DFT results

Calculations on AlN: AlN with 2 B and 1 Si added, and 2 Al removed, in charge state +2, structure ce80c2 with our DFT code (PBEsol) yield a ΔE vs. initial structure of 0.60 eV. Calculations on the (110) surface plane of Ge1 Ir2 Si1 (#26) with learned potential, on a structure that it relaxed and DFT didn't yield a C adsorption energy from a machine-learned potential (structure relaxed with the same potential) of 3.23 eV, a ΔE_ads of CH₃ (ML potential for both geometry optimisation and energy) of -0.10 eV and a ΔE_C* − ΔE_CH₃* (ML potential, structure optimized with the same potential) of 3.33 eV. Calculations on Cs₄PbCl₆ (cesium lead chloride) (#167) with r2SCAN+rVV10 yield a mass density of 3.89 g/cm3, an E_compound − E_competing phases of -1 meV atom⁻¹ and a cohesive energy per atom of 3.39 eV atom⁻¹. With r2SCAN, we obtain for Br1 Ca2 O4 P1 (#57) a self-trapping energy for holes of 0.84 eV and a single-particle level of the hole polaron measured from the VBM of 2.12 eV. Calculations on ReCoP (rhenium cobalt phosphide) (#62) with r2SCAN yield a ΔE_f of -0.30 eV atom⁻¹. Calculations on BaCeO₃ (barium cerium oxide) (#62) with r2SCAN+U yield a net magnetization of 0.00 μB/atom. With VASP (LDA), we obtain for Ce-activated {Lu₁₂}[Sc₈](Al₁₂)O₄₈ an emission transition energy of 2.642 eV and a vibrational width (T = 300 K) of 206 meV. Calculations on V_O3 (threefold site) adjacent to Ge in ZrO₂ with Δμ(O) = −3 eV with HSE06 yield an optical depth of the first trapped electron of 3.64 eV, an effective electron correlation energy U of -0.556 eV and an E_binding of 0.580 eV. With r2SCAN+rVV10, we obtain for SrCoN (strontium cobalt nitride) (#63) a calculated bandgap energy of 0.30 eV. With HSE06, with the vacuum from r2SCAN+rVV10, we obtain for the (001) surface of Ag2MgF4 (I4/mmm) a HSE06 ionization potential of 7.65 eV and an electron affinity χ calculated with HSE06 of 4.23 eV. With r2SCAN, we obtain for rock-salt NaF a calculated bandgap energy of 7.28 eV. Experimentally, it has a band gap of 11.5 eV. Calculations on the Pt-Ga-Al compound Pt₃Ga₂Al₄ (#127) with r2SCAN yield a calculated bandgap energy of 0.00 eV. With HSE06 defect energies in mass-action equilibrium, we obtain for Cu2O, doped with 10^15 cm⁻³ Li, grown at 1100 °C with anion share 1 (remark: a lower limit) a decimal logarithm of the solubility in atoms per cubic centimetre of 21.50. With r2SCAN, we obtain for the (101̄1) surface plane of TiMoN₂ (titanium molybdenum nitride) (#194) a surface energy of 1.44 J/m2. With r2SCAN+rVV10, we obtain for the Ba-Au-Bi compound BaAuBi (#129) a calculated bandgap energy of 0.00 eV. Calculations on zircon-type TmAsO₄ with r2SCAN yield a ΔE_f of -2.66 eV atom⁻¹.